Computed values

AgBS2 (#122) by DFT-PBEsol → effective mass of electrons 0.36 m0
cristobalite-type aluminum phosphate (#82), +0.75% uniaxial deformation along [100] by hybrid DFT (HSE06) → V/N 16.1 Å^3/atom; vs experiment: unstrained AlPO4 (P3221): volume = 12.88 Å³/atom (298 K, diffraction)
molybdenum dinitride (MoN2) (#187) by hybrid DFT (HSE06) → calculated band gap Eg 1.30 eV
ZrMo2O8 (C2/c), -2% uniaxial strain along [100] by GW (G0W0 from r2SCAN) → calculated band gap Eg 4.61 eV
Zr2PdAs3 (P-4m2) by PET-MAD-S 1.6 (machine-learned potential) → B0 112 GPa
YPt3Ge (#99) by r2SCAN+SOC → V/N 18.5 Å^3/atom
Ba2PbSrO4 (P4/mmm) by evGW0@r2SCAN → calculated band gap Eg 2.17 eV
Rb2LiIrI5Br (#8) by DFT (r2SCAN) → V/N 37.6 Å^3/atom
Zn2Hg2Se2STe (Pm) by PBE0 → V/N 26.6 Å^3/atom
ordered InSb0.75P0.25 (#8), +2% uniaxial deformation along [001] by DFT (r2SCAN) → a-axis lattice constant 16.79 Å, b lattice parameter 4.486 Å, length of lattice vector c 7.957 Å, calculated density 5.379 g/cm^3, mean nearest-neighbour distance 2.715 Å, min. Sb–1NN distance 2.794 Å
GaSF (#160) by BLYP+D3(BJ) (remark: without LO-TO splitting) → maximum zone-center phonon frequency (no LO-TO splitting) 582 1/cm
TlGa3Al2As6 (P3m1) by HISS → V/N 23.6 Å^3/atom